Calculated properties

[PBE+D3(BJ)] CuGaO2 in I4mm: volume = 13 Å³/atom; vs lab value: CuGaO2 (R-3m): volume = 11.32 Å³/atom (diffraction)